Simulation summary

Within r²SCAN, AgGe2As3 in Cc is found to have a bulk modulus K of 64 GPa.

LiBa2OsO6 in Fm-3m was studied in r²SCAN, where its net spin moment equals 0.10 μ_B/atom.

Within r²SCAN, Ta3Ni2Si in Fd-3m is found to have a net spin moment of 0.00 μ_B/atom.

Sr3TiO5 in I4/mcm (gap: own, wavelength: 589, thickness: 500) was studied in r²SCAN with independent particles and r²SCAN's gap, at long wavelengths, where its zero-frequency IPA refractive index n(0) equals 1.97 and its zero-frequency birefringence at the independent-particle level equals 0.044.

Within r²SCAN+U, Fe4O5 in Cmcm is found to have a bulk modulus K of 189 GPa. As measured, it has a bulk modulus of 190 GPa (single-crystal and powder X-ray diffraction in neon).

Within HSEsol, SrSn3O4 in P-62c (remark: without LO-TO splitting) is found to have an ω_max(Γ) of 671 cm^-1.

monoclinic ZnSiO3 pyroxene was studied in Boltzmann equation in r²SCAN, where its r2SCAN BTE coherent share of κ_lat at 300 K equals 17.43 %, its κph anisotropy ratio (max/min, 300 K, r2SCAN-BTE) equals 2.77, its r2SCAN BTE phonon thermal conductivity κph in the direction of poorest heat conduction at 300 K equals 2.02 W m-1 K-1, its mean relative phonon linewidth at 300 K (BTE, r2SCAN) equals 3.07 % and its orientationally averaged κ_lat at 300 K from r2SCAN equals 3.3 W m-1 K-1.

Within r²SCAN+rVV10, AlSnF5 in Immm is found to have a mass density of 3.89 g/cm^3, a formation energy ΔEcp relative to the most competing phases of 103 meV per atom and an atomisation energy per atom of 4.82 eV atom⁻¹.